cubic GaCoIrSc (F-43m) was studied in LDA (remark: doubtful: it includes the strain energy of another functional's geometry), where its formation energy equals -0.67 eV per atom.

In experiments on Cd0.25Zn0.75S (alloy, P63mc), the band gap is 3.2 eV (film, optical absorption). monoclinic ordered Cd0.25Zn0.75S (Cm) was studied in PBEsol, where its calculated smallest direct gap equals 1.704 eV.

Within r2SCAN, the (10-11) surface plane of rhombohedral AlP3 (R-3m) (thickness t = 10.2 Å) is found to have a surface energy of 0.53 J/m².

Within PET-MAD-S 1.6 (machine-learned potential), monoclinic GaIn3Tl4C6 (Pm) (remark: doubtful: the cell and its end members may not have kept one structure) is found to have an energy of mixing from In3Ga5C6 and Tl5In3C6 in the Pm structure of 29.02 meV/atom.

rhombohedral ScYLa2O6 (R3) was studied in MACE-MPA-0 (machine-learned potential), where its formation energy equals -3.59 eV per atom.

InAlTe2S (Cm) was studied in rVV10, where its volume equals 30.1 Å³ per atom.

The (100) surface of TiTaSi (P4/nmm) (10.7 Å film) was studied in r2SCAN, where its density of states within about 0.2 eV of the Fermi level equals 0.758 states/eV per atom.

Zr8CrFe2Pt (C222) was studied in PBEsol, where its volume equals 18.7 Å³ per atom.